Simulation summary

At the PBE level, rhombohedral lithium hydrogen selenide (space group R-3) shows a calculated least direct gap of 3.12 eV.
At the r2SCAN+D4 level, monoclinic Bi2IBr (space group C2/m) shows a volume of 38.0 Å³ per atom.
At the r2SCAN+rVV10 level, Zn3Al2Sb2Te3 (space group Imm2) shows a volume of 28.5 Å³ per atom.
According to G0W0 with the Bethe-Salpeter equation (from r2SCAN), tetragonal GeSi2O6 (space group I-42d) has a calculated optical gap by G0W0 and the Bethe-Salpeter equation of 7.63 eV, an energy of the lowest direct exciton by G0W0 and the Bethe-Salpeter equation of 7.63 eV and a calculated binding energy of the exciton that the optical gap counts of 1.39 eV.
At the r2SCAN+rVV10 level, half-Heusler BiMgLi (space group F-43m) shows a formation energy of -0.35 eV per atom.
According to r²SCAN, tetragonal RhNi (space group I4_1/amd) has a magnetic moment of 0.83 μB per atom.
According to r2SCAN+rVV10, ilmenite-type LiAsO3 (space group R-3) has a volume of 9.3 Å³ per atom. Experimentally, it has a volume of 9.48 Å³/atom (diffraction).
According to HSE06, cubic AuAgCs2 (space group Fm-3m) has a calculated least direct gap of 0.79 eV.